First-principles data

Zn2InGaO5 (P63/mmc) | HSE06@PBE | computed VBM–CBM gap: 2.9 eV [measured: band gap 3.23 eV (powder, optical gap)]
trigonal Al2 Ga1 In1 O6 (P3̄m1), same cell size and shape as Sc₂InGaO₆ | DFT (PBEsol) | hole eff. mass (directional harmonic avg.): 1.418 m₀